Calculated properties

With PET-OMat-S (machine-learned potential), we obtain for MnAs (Pnma) an average volume per atom of 14 Å³/atom. With SevenNet-0 (machine-learned potential), we obtain for CoNiGeSi (Pmc2₁) an average volume per atom of 13 Å³/atom. With GGA-PBE, we obtain for Cu₂AgTaS₂Te₂ (P2) an average volume per atom of 26 Å³/atom. Calculations on ZnSiO₃ (C2/m) with LDA yield an average volume per atom of 9 Å³/atom. Experiment gives ZnSiO3 (C2/c) a volume of 11.05 Å³/atom (diffraction). With rev-vdW-DF2, we obtain for SnBiSbTe₄ (R3m) an average volume per atom of 33 Å³/atom. Calculations on YAl₃PN₃ (Cm) with vdW-DF-C09 yield an average volume per atom of 14 Å³/atom. Calculations on fcc La (Fm-3m) with CHGNet 0.3.0 (machine-learned potential) yield an average volume per atom of 38 Å³/atom. Experimentally, it has a volume of 37.30 Å³/atom (diffraction). Calculations on Ru3IrO8 (P2/m) with LDA yield an average volume per atom of 10 Å³/atom. Calculations on KNaI₂ (R3̄m) with PET-OMat-S (machine-learned potential) yield an average volume per atom of 40 Å³/atom. Calculations on Zn₅S₄Se (Imm2) with GGA-PBE yield an average volume per atom of 21 Å³/atom. With GGA-PBEsol, we obtain for Ga₂AlPAs₂ (P3m1) an average volume per atom of 22 Å³/atom. Calculations on C49-TiSi₂ with PET-OMAD-S (machine-learned potential) yield an average volume per atom of 14 Å³/atom. As measured, TiSi2 (Fddd) has a volume of 14.14 Å³/atom (diffraction). Calculations on BeBrCl (Ima2) with r2SCAN+D3(BJ) yield an average volume per atom of 24 Å³/atom. With PBE+D3(BJ), we obtain for NaLi₃Cl₄ (Pm3̄m) an average volume per atom of 18 Å³/atom. Calculations on KNa₂N₉ (C2/m) with PET-OMat-S (machine-learned potential) yield an average volume per atom of 17 Å³/atom. Calculations on TaWN₂ (Pmm2) with GGA-PBEsol yield an average volume per atom of 10 Å³/atom.